{"formula": "monoclinic C₂Hf₃N", "sg": "No. 12", "case": "(100) face, 13.7 Å film", "xc": "r2SCAN+rVV10", "work function [eV]": 2.90}
{"formula": "orthorhombic AgBiS", "sg": "No. 62", "case": "Te dopant on a S site, 1 in 8", "xc": "LDA", "remark": "doubtful: it includes the strain energy of another functional's geometry", "substitution energy [eV]": 0.54}
{"formula": "orthorhombic CoCuSi₂", "sg": "No. 26", "case": "(010) face, 11.3 Å film", "xc": "PBEsol", "mean distance to the nearest neighbour [Å]": 2.283, "distance between the film's outermost nuclei [Å]": 10.01, "shortest distance between two atoms [Å]": 2.232}
{"formula": "wurtzite BN", "xc": "PBE", "formation energy [eV per atom]": -1.19, "expt.": "formation enthalpy -262 kJ/mol (w-BN (wurtzitic), 298 K, derived from measured w-BN to h-BN transformation enthalpy, differential scanning calorimetry)"}
{"formula": "trigonal MoPb₂", "sg": "No. 153", "case": "P dopant on a Pb site, 1 in 18", "xc": "PBEsol", "computed gap between filled and empty levels [eV]": 0.000}
{"formula": "α-GeSe", "sg": "Pnma", "case": "sheet, 3 layers", "xc": "LDA", "ionization energy [eV]": 4.76, "expt.": "GeSe (orthorhombic (GeS-type, Pnma)): ionisation energy 5.47 eV (photoemission)"}
{"formula": "CuPt-ordered GaAs₀.₅Sb₀.₅", "xc": "r2SCAN", "remark": "doubtful", "density of states within about 0.2 eV of the Fermi level [states/eV per atom]": 0.011}
{"formula": "cubic AlF₃", "sg": "No. 221", "case": "neutral Li in an interstitial position, 32-atom cell", "xc": "revPBE", "remark": "doubtful", "net spin moment of the cell [μB]": 0.349, "largest spin moment on one atom [μB]": 0.020}
{"formula": "orthorhombic Ga₄Pt", "sg": "No. 68", "xc": "r2SCAN", "remark": "doubtful", "volume [Å³ per atom]": 18.3}
{"formula": "Mg2Zn3CdSSe5", "sg": "P3m1", "xc": "PET-OMAD-S (machine-learned potential)", "shear modulus (Hill average) [GPa]": 18.13, "Young's modulus (Hill average) [GPa]": 48.96, "elastic constant C11 [GPa]": 79.09, "elastic constant C12 [GPa]": 42.45, "elastic constant C13 [GPa]": 36.18, "elastic constant C33 [GPa]": 103.7}
{"formula": "rhombohedral LiNaO₆Ta₂", "sg": "No. 146", "xc": "HSE06", "remark": "doubtful: it includes the strain energy of another functional's geometry", "energy of mixing from LiTaO3 and NaTaO3 in the R3c structure [meV/atom]": 18.61}
{"formula": "rhombohedral Cd₄SSeTe₂", "sg": "No. 160", "case": "(112̄0) face, 6.6 Å film", "xc": "HSE06", "ionization energy [eV]": 6.00}
{"formula": "cubic HgTe", "sg": "No. 216", "xc": "PBEsol", "volume [Å³ per atom]": 34.6, "expt.": "volume 33.85 Å³/atom (diffraction)"}
{"formula": "stishovite (O₂Si)", "sg": "No. 136", "case": "(100) face, 8.4 Å film", "xc": "vdW-DF-cx", "ionization energy [eV]": 8.80, "expt.": "O2Si (amorphous): ionisation energy 9.4 eV"}
{"formula": "half-Heusler MnPtSb", "case": "(110) face, 11.0 Å film", "xc": "r2SCAN+rVV10", "density of states within about 0.2 eV of the Fermi level [states/eV per atom]": 0.418, "spin polarisation near the Fermi level [%]": 18.34, "largest spin moment on one atom [μB]": 4.227}
{"formula": "hexagonal LaPt₅", "sg": "No. 191", "case": "Ba dopant on a La site, 25% Ba", "xc": "vdW-DF-cx", "density of states within about 0.4 eV of the Fermi level [states/eV per atom]": 0.671}
{"formula": "D022 Al₃Ti", "sg": "No. 139", "case": "(100) face, 7.6 Å film", "xc": "PBEsol", "density of states within about 0.2 eV of the Fermi level [states/eV per atom]": 0.744}
{"formula": "monoclinic AgAl₄", "sg": "No. 12", "case": "(100) face, 12.3 Å film", "xc": "LDA", "density of states within about 0.2 eV of the Fermi level [states/eV per atom]": 0.427}
{"formula": "cubic AgCl₆Cs₂Y", "sg": "No. 225", "case": "Zn dopant on an Ag site, 1 in 4", "xc": "LDA", "remark": "doubtful: it includes the strain energy of another functional's geometry", "substitution energy [eV]": 0.65}
{"formula": "B1 SSr", "case": "(001) face, 12.1 Å film", "xc": "LDA", "ionization energy [eV]": 4.33}
{"formula": "tetragonal AlCo₂Nb", "sg": "No. 123", "xc": "r2SCAN", "formation energy [eV per atom]": -0.28}
{"formula": "Pt2Mo-type Ni₂V", "sg": "No. 71", "case": "(001) face, 3.8 Å film", "xc": "PBE", "density of states within about 0.2 eV of the Fermi level [states/eV per atom]": 1.966}
{"formula": "Pt3ZnNi2", "sg": "C2/m", "xc": "MACE-MPA-0 (machine-learned potential)", "shear modulus (Hill average) [GPa]": 73.63, "Young's modulus (Hill average) [GPa]": 196.9, "highest zone-centre vibration of the computed cell [cm⁻¹]": 205.6, "energy of mixing from PtZn and PtNi in the P4/mmm structure [meV/atom]": 9.233, "Poisson's ratio (Hill average)": 0.337, "longitudinal speed of sound in a polycrystal [km/s]": 4.403}
{"formula": "Mo₄SSeTe₆", "case": "neutral Te-on-Mo antisite (next to 2 Mo, 1 Se and 5 Te) in a sheet, 24-atom cell", "xc": "PBE", "density of states within about 0.4 eV of the Fermi level [states/eV per atom]": 0.404}